SevenNet-0 (machine-learned potential) run on skutterudite CoAs3 (Im-3) finished: ΔH_f = -0.3 eV atom⁻¹
HSE06 run on In₃Ga₂AlN₆ (No. 156) finished: calculated minimum direct energy gap = 1.549 eV
PBE run on Rb₂NiTe₂ (No. 71) (remark: doubtful) finished: directionally averaged hole effective mass (harmonic mean) = 2.914 m0
r2SCAN+rVV10 run on dolomite CaMgC₂O₆, ε_biax = -1.2% in the (0001) plane finished: E_strained − E_unstrained = 2.241 meV per atom, average in-plane stress (tensile positive) = -2.678 GPa
r2SCAN run on AgCl (No. 194) finished: volumetric mass density = 4.703 g/cm³, average nearest-neighbor distance = 2.612 angstrom, a = 4.523 angstrom, cell parameter along the c axis = 5.711 angstrom, min. NN distance for Ag = 2.612 angstrom; vs experimental value: AgCl (face centered cubic, Fm-3m): density = 5.56 g/cm³
PBE run on Nd3Ni2Ga9 (Immm) finished: ΔH_f = -0.6 eV atom⁻¹
PBEsol run on VTi2ZrN4 (P2/m), -1% biaxial strain in the (010) plane finished: a = 5.158 angstrom, b-axis length = 3.050 angstrom, cell parameter along the c axis = 5.211 angstrom, volumetric mass density = 6.318 g/cm³, average nearest-neighbor distance = 2.095 angstrom, shortest Ti–neighbor distance in the first coordination shell = 2.059 angstrom
PBEsol run on CdNi₂Br₆, free-standing 2D crystal, -1% in-plane uniaxial strain perpendicular to the shortest lattice vector finished: net magnetization = 0.4 μB per atom
PBEsol run on V2AsPO8 (I-4) finished: highest spin moment of any atom = 1.726 Bohr magnetons
PBEsol run on ordered Ta₀.₅Nb₀.₅P (No. 51) finished: mean atomic volume = 16 A^3/atom
PBE run on omega-Ta (P6/mmm) (remark: doubtful: the average over energy may be far from the value at the Fermi level itself, and can even change the other way) finished: electronic DOS in a window of about ±0.2 eV centered on the Fermi energy = 1.091 states/eV per atom
PBE run on SrHfCu2Sb4 (P4mm), at 2 GPa finished: mean atomic volume = 23 A^3/atom
PET-OMAD-S (machine-learned potential) run on BaCaTi2O6 (P4/mmm), +2% uniaxial strain along [001] finished: E_strained − E_unstrained = 3.731 meV per atom, σ (uniaxial, tension positive) = 4.899 GPa
SevenNet-l3i5 (machine-learned potential) run on trigonal Te (P3221), -1.6% uniaxial strain along [1-100] (remark: without LO-TO splitting) finished: ω_max(Γ) = 102 cm-1; vs experimental value: unstrained Te (trigonal, P3121): highest zone-centre phonon = 140 cm⁻¹ (300 K, Raman scattering)
PBE run on ZrCr3N4 (Cmmm), at 3 GPa finished: mean atomic volume = 10 A^3/atom
PBE run on CdSb (No. 61), ε_biax = +1.5% in the (001) plane finished: longest Sb bond length in the first coordination shell = 3.229 angstrom, lattice strain Δd/d_0 of the (001) planes = -1.220 %